Calculated properties

CsBiF6 (R-3) was studied in HSE, where its calculated least direct gap equals 5.57 eV.
Within r²SCAN+rVV10, CsTl₄ClF₄ (P1̄) is found to have a calculated least direct gap of 3.47 eV.
CsLuF4 (P-3m1) was studied in HSE, where its calculated least direct gap equals 8.96 eV.
KAtF₄ (I4/mcm) was studied in PBE0, where its calculated least direct gap equals 4.89 eV, its density equals 4.41 g/cm³ and its energy above competing phases equals 27 meV/atom.
Within HSE, aluminum arsenide (Pbam) is found to have a calculated least direct gap of 2.34 eV. Experiment gives AlAs (zincblende, F-43m) a smallest direct gap of 3.02 eV (300 K, earlier measurement quoted from literature).
Rb2Te5 (C2/m) was studied in HSE, where its calculated least direct gap equals 1.25 eV.
Cs₂CuTaS₄ (C2) was studied in HSE, where its calculated least direct gap equals 3.43 eV.
Within HSE, chromyl fluoride (P2₁/c) is found to have a calculated least direct gap of 4.21 eV.